Computed values

Crystal  Symmetry  System  Functional  Computed band gap [eV]  lab value
WMoC2  No. 187  fixed TaWC2 cell  WC  0.00  unstrained WMoC2 (hexagonal, P-6m2): band gap 0 eV (a metal, no gap)
CuIrTa2  No. 139  -  DFT-LDA  0.00  -
Al2BAs3  No. 156  +1.2% shear, axes [1-100] and [0001]  GW (G₀W₀@PBE)  1.04  -
NbHfC2  No. 164  -  DFT-LDA  0.00  -
TaNbCo6  P-6m2  -  GGA-PBEsol  0.00  -
Ga3Ni2  No. 164  -  DFT-LDA  0.00  -
L12 SnPt3  -  at a pressure of 2 GPa  r²SCAN  0.00  -
zinc-blende ZnSe  No. 216  at a pressure of 2 GPa  HSE06@PBE  2.53  ZnSe (cubic, F-43m) at ambient pressure: band gap 2.6 eV
CuAu-ordered AlGaAs2  No. 115  under uniaxial strain of -3.6% in the [001] direction, other dimensions fixed  r²SCAN  1.47  -
delafossite CuScO2  No. 166  -  PBE0  4.34  optical gap 3.88 eV (3-layer polytype, powder, UV-vis absorption spectra)
zinc-blende BeTe  -  -2% [111] uniaxial strain  HSE  2.42  unstrained BeTe (F-43m): band gap 2.8 eV
Al2ScN3  No. 156  -  GGA-PBE  2.95  -